Computed values

We ran DFT (PBEsol) on RbCrTeO6 (P312) (at 5 GPa) and found that its calculated band gap is 0.3 eV.
When C2H6N10O2 (P-1) (under 4.5 GPa pressure) is calculated with HLE16, the calculated smallest direct gap is 3.415 eV.
We ran HSE06+D3 on CI3F3Si (C2/m) and found that its volume is 31 Å³/atom.
When Al4Pb (P-3m1) is calculated with hybrid DFT (HSE06), the density of states within about 0.2 eV of the Fermi level is 0.354 states/eV per atom.
We ran DFT (r2SCAN) on Hf2ZrTiN4 (C2/m) (+1% uniaxial strain along [100]) and found that its volume is 11 Å³/atom.
We ran MS-B86bl on Au2Cu3NiIn2 (Amm2) (remark: doubtful: it includes the strain energy of another functional's geometry) and found that its formation energy is -0.1 eV/atom.
When Mg3N2 (P-3m1) (+1.5% biaxial strain in the (11-20) plane) is calculated with mBJ, the calculated band gap is 2.9 eV. As measured, unstrained Mg3N2 (Ia-3) has a band gap of 2.8 eV.
When GaAl3P2Sb2 (Amm2) is calculated with DFT (r2SCAN), the volume is 25 Å³/atom.
When NaBaPbNbO6 (F-43m) is calculated with DFT (PBEsol) (remark: doubtful), the hole mass (harmonic mean over directions) is 1.507 m_e.
We ran DFT (LDA) on Cs2Zn2AsP (P-6m2) and found that its onset of strong absorption (10 per μm) is 1.360 eV, its reflectance at 589 nm is 33.65 %, its refractive index at 589 nm is 3.326, its extinction coefficient at 589 nm is 1.155, its refractive index at 193 nm is 1.263 and its extinction coefficient at 193 nm is 1.630.
When Zn4Pd2GaAl (P-6m2) is calculated with hybrid DFT (HSE06), the calculated band gap is 0.0 eV.
When Ag9Cu (P4/m) is calculated with PET-OMAD-S (machine-learned potential), the shear modulus (Hill average) is 38.88 GPa, the Young's modulus (Hill average) is 105.1 GPa, the elastic constant C11 is 160.5 GPa, the elastic constant C12 is 90.80 GPa, the elastic constant C13 is 102.3 GPa and the elastic constant C33 is 147.9 GPa.
When A15 Cr3Rh (Pm-3n) (-1% (001) biaxial strain) is calculated with HISS, the volume is 12 Å³/atom.
When akermanite Ca2MgSi2O7 is calculated with DD-PBE0, the onset of strong absorption (10 per μm) is 8.987 eV, the reflectance at 589 nm is 4.879 %, the refractive index at 589 nm is 1.567, the extinction coefficient at 589 nm is 0.000, the refractive index at 193 nm is 1.679 and the extinction coefficient at 193 nm is 0.000. Experimentally, it has a refractive index of 1.63 (akermanite, at 589 nm, single value for birefringent crystal).
We ran DFT (PBEsol) on KAgCl3 (R-3c) (initial symmetry R-3c) and found that its refractive index at 589 nm is 0.813, its extinction coefficient at 589 nm is 0.903, its refractive index at 193 nm is 1.794 and its extinction coefficient at 193 nm is 0.398.
We ran DFT (PBEsol) on USn (P4/mmm) and found that its density is 13.14 g/cm³, its mean distance to the nearest neighbour is 3.024 Å, its lattice constant a is 3.024 Å, its lattice constant c is 4.931 Å and its mean distance from the Sn site to its 12 nearest neighbours is 3.184 Å.
We ran rev-vdW-DF2 on MoW2Se3Te3 (P3m1) (under 4 GPa pressure) and found that its density of states within about 0.2 eV of the Fermi level is 0.363 states/eV per atom.
When Ca2SrAl2As4 (C2/m) ([001], [010] shear strain component = +4.5%) is calculated with DFT (r2SCAN), the calculated smallest direct gap is 0.426 eV.
We ran HSEsol on AlB2-type CrB2 (-1% (0001) biaxial strain) (remark: doubtful) and found that its volume is 8 Å³/atom. Measurements on unstrained CrB2 (P6/mmm) find a volume of 7.82 Å³/atom (diffraction).
When SrCaNI (P-3m1) (P3m1-type order, 50% pairs of dissimilar atoms) is calculated with PET-OMat-S (machine-learned potential), the formation energy is -1.2 eV/atom.
When Sb2RuFeO6 (Cm) (-3% uniaxial strain along [100]) is calculated with DFT (r2SCAN), the longest distance from Ru to its first shell of neighbours is 2.103 Å and the mean transverse strain is 0.890 %.
We ran DFT (r2SCAN) on BaPbSn2O6 (Amm2) (-1% (001) biaxial strain) (remark: doubtful) and found that its hole mass (harmonic mean over directions) is 1.277 m_e.
We ran DFT (PBEsol) on Cu3Au-type ZrIr3 and found that its density of states within about 0.2 eV of the Fermi level is 0.687 states/eV per atom, its mean Fermi velocity is 5.194 10⁵ m/s, its shear modulus (Hill average) is 166.7 GPa, its Young's modulus (Hill average) is 422.1 GPa, its elastic constant C11 is 446.9 GPa and its elastic constant C12 is 227.1 GPa.
We ran r2SCAN+rVV10 on SnSi4C3Ge2 (Imm2) (-1% (100) biaxial strain) and found that its calculated band gap is 0.0 eV.
We ran PET-OMat-S (machine-learned potential) on Nb5Ag3 (Cmm2) and found that its volume is 18 Å³/atom.
We ran SevenNet-0 (machine-learned potential) on ordered Cs2.5K0.5Bi (P-6m2) and found that its formation energy is -0.4 eV/atom.
We ran DFT (PBEsol) on CaCu5-type LaNi5 ([0001], [11-20] shear strain component = +2.25%) and found that its magnetic moment is 0.2 μB/atom.
We ran WC on Mg4SeSTe2 (Aem2) and found that its formation energy is -1.1 eV/atom.
When CaSiCl6 (R-3) is calculated with DFT (PBEsol), the hole mass (harmonic mean over directions) is 3.462 m_e.
When Sc3AuO6 (P-1) is calculated with MACE-MPA-0 (machine-learned potential) (remark: without LO-TO splitting), the highest zone-center phonon is 625 cm-1.
When Sc6PtAl2 (P-62m) is calculated with MACE-MPA-0 (machine-learned potential) (remark: without LO-TO splitting), the highest zone-center phonon is 209 cm-1.
When C22H12S4 (P-1) is calculated with PBEsol+D3(BJ), the calculated smallest direct gap is 1.588 eV.